RPBE run on Cu at the Σ19 (331)[1-10] symmetric tilt grain boundary in fcc Al, 1.15 solute atoms per nm² (remark: the same calculation in r2SCAN missed its lab check) finished: most negative segregation energy among the sites, from the most stable site in bulk Al (negative = attractive) = -0.29 eV
RPBE run on titanium disilicide (Cmcm, #63), C49, cell setting with a shortest and b longest (a < c < b) finished: a = 3.567 Å, lattice parameter b = 13.657 Å, lattice parameter c = 3.597 Å [observed: TiSi2 (Cmcm): a = 3.55, b = 13.49, c = 3.55 Å (film, X-ray diffraction, on the paper's own axes)]
r2SCAN+rVV10 run on Sn(NMe2)4 adsorbed on bare θ-TaN(0001), ending in Ta, intact molecule, surface coverage 1.12 nm^-2 (remark: this method missed its lab check; the surface is metastable, as it has a lower form; at best metastable, as a reacted form is lower in r2SCAN+rVV10) finished: E_ad (negative values indicate attraction to the surface) = -1.30 eV
ωB97X-D3(BJ) run on the reactant complex of the gas-phase abstraction Sc(Me-amd)3 + H → Sc(CH3NC(CH3)NCH2)(Me-amd)2 + H2, doublet; Me-amd: N,N'-dimethylacetamidinate finished: length of the C–H bond that is cleaved in the reaction = 1.11 Å, MBO of the C–H bond that breaks in the reaction = 0.93, internuclear distance R(H–H) of the bond created by the reaction = 2.79 Å, bond order (Mayer) of the H-H bond created by the reaction = 0.00
HISS run on V_O in amorphous In-Zn-O (In:Zn = 5:1 at. ratio), Fermi level at the conduction band minimum (CBM), statistics over 21 possible electron trap sites (remark: a learned potential made the glass; not checked against measurements) finished: percentage of sites favoring the +2 charge state energetically = 67 %, percentage of sites favoring the 0 charge state energetically = 33 %
LAK on r2SCAN geometries run on amorphous indium gallium zinc oxide with an atomic ratio of In:Ga:Zn = 10:1:1, O atom (bonded to 4 In; 2.50 Å from the defect) at an O vacancy (charge +2; the missing O was bonded to 4 In; nearest metals In at 2.1 Å, In at 2.2 Å, In at 2.5 Å, In at 2.7 Å and In at 3.0 Å) (remark: such values missed their lab check; a learned potential made the glass; includes a lasting rearrangement of the glass) finished: nuclear quadrupole coupling constant C_Q of ¹⁷O = -0.86 MHz
PBEsol on r2SCAN+rVV10 geometries run on Lu on the Al site at the 180° domain boundary on the (101̄0) plane in wurtzite AlN, zigzag IDB* wall, defect charge q = 0, A_wall = 185 Å² per defect, flat-wall switching path (remark: not checked against measurements) finished: domain-wall step barrier through the defect, easier direction = 5.526 eV, barrier to the wall stepping through the defect in the less favourable direction = 5.646 eV, overall barrier to wall passage through the defect, lower-barrier direction = 5.652 eV, overall barrier to wall passage through the defect, higher-barrier direction = 5.652 eV, ΔE‡ for motion of the undefected domain wall, same area of wall = 5.594 eV
HSE06 run on cubic gallium phosphide, substitutional iridium impurity at the gallium site finished: nearest-neighbour Ir–P distance, charge state -2 = 2.27 Å, Ir off-site displacement, q = -2 = 0.18 Å
HSE06-D3(BJ)//r2SCAN+rVV10 run on Si(100)-(2×1), with one NH2 and one H on each dimer, and every NH2 on the same side of the row, etch step (*Si)2(*SiH)Si(NH2) + H2O(g) + H2O(g) → (*Si)2Si(NH2)(OH) + *SiH2 + H2O(g) (H2O breaking the Si-Si dimer bond, with a second H2O as the proton's relay), 1.18 nm² cell (remark: its k-points omit Γ, so the gap may be too wide) finished: calculated E_g of the thin slab before reaction, surface states included = 1.96 eV, HOMO level of the slab before the etch step (E_vac = 0) = -4.84 eV, E_LUMO (slab, before reaction, vs. vacuum) = -2.87 eV, calculated electronic gap of the thin product slab (surface states included, no gas-phase products present) = 2.02 eV, top of the slab's occupied states relative to vacuum at the end of the step, with any evolved gas removed = -4.78 eV, position of the slab's lowest empty electronic level after the step and loss of any gaseous product (vacuum level set to zero) = -2.75 eV
DD-PBE0 on HSE06 geometries run on tetragonal SrTiO3 (I4/mcm), Ni on Ti's site, charge -1, spin 1/2, about C1 symmetry, nucleus: Ti with 6 O at 1.84 to 2.04 Å, 3.88 Å from the atom with the most spin, mean of 2 alike (remark: some of the distortion may be the host's own) finished: integrated spin magnetization in the atom's Voronoi volume = 0.017 electrons
transition-state theory on r2SCAN+rVV10 run on non-crystalline La₂Si₂O₇, reaction Si-O + HCl → Si-Cl + H-O of one molecule with one Si-O bond, for cleavage of one typical Si–O bond of length 1.69 Å, Si center bound to 4 O, departing O bound to 2 Si and 1 La, angles at O of 90° and 135° to the bond (remark: not checked against measurements; a learned potential made the glass; other bonds change too; the highest of 3 saddles; includes the molecule's move from another atom, where it may react more easily; leaves out any barrier to the bond's final parting; no tunnelling or back reaction) finished: log10 of the frequency factor in s⁻¹ at 25 °C, zero-point term included = 13.0, log10 of the frequency factor in s⁻¹ at 400 °C, zero-point term included = 13.1, log10 of the frequency factor in s⁻¹ at 900 °C, zero-point term included = 13.2
r2SCAN-D4/SMD//B3LYP-D4 run on F⁻-induced Si–O bond scission of Si(OH)₃-OH in water, 1 extra explicit H2O, 1 M etchant, associative mechanism (remark: this method missed its lab check; the change with temperature is unreliable; with so few waters the barrier may be far off) finished: log₁₀(k_TST/s⁻¹) per bond (80 °C, [etchant] = 1 M) = 4.5
LAK on r2SCAN geometries run on Si_Mg-doped MgZnO₂ (Pmc2_1, 3.12% of Mg sites, 6.6×10^20 cm^-3), ordered alloy, periodic dopants in charge state q = 0, undoped lattice parameters from r2SCAN, w/o SOC (remark: the same calculation in HSE06 missed its lab check) finished: calculated ΔE_g (undoped host, same electron density, jellium background) = -0.011 eV, blue shift of the absorption edge of the undoped host at the same electron concentration in jellium = 1.085 eV, conductivity effective mass of the undoped host with an equal electron concentration in jellium = 0.504 m_e, unscreened plasma frequency of the undoped host with the same number of electrons in a jellium background = 1.90 eV
r2SCAN-D4//ωB97X-D3(BJ) run on reaction Fe(OAc)₃(g) + e⁻ → Fe(OAc)₂(g) + OAc⁻(g) (remark: not checked against measurements) finished: thermochemical reaction threshold ΔE(0 K) = 0.30 eV
RPBE//rev-vdW-DF2 run on SiH₂I₂* dissociation to SiH₂I* + I* on the Co/Si termination of CoSi(100), I-precovered at 5.1 nm⁻², 1.17 nm² of surface per periodic cell (remark: not checked against measurements; it may split as it lands; the layer rearranges into a higher form than its reference, and a lower one may exist; the search may have missed a lower arrangement of the layer) finished: ΔE of reaction with adsorbates at infinite separation = 2.28 eV
HSE06 ΔSCF on r2SCAN geometries run on amorphous indium gallium zinc oxide with an atomic ratio of In:Ga:Zn = 3:2:1, In atom (with a share of the trapped electrons; neighbours O at 2.13, 2.13 and 2.18 Å; nearest metal Zn at 3.04 Å; 1.7 Å from the defect) at an O vacancy (charge 0; the missing O was bonded to 2 In, 1 Ga and 1 Zn; nearest metals In at 1.7 Å, Ga at 1.8 Å, Zn at 2.2 Å, In at 2.4 Å and In at 3.4 Å) (remark: not checked against measurements; a learned potential made the glass) finished: indium 3d core-level binding energy minus its mean value in the film without defects = -0.37 eV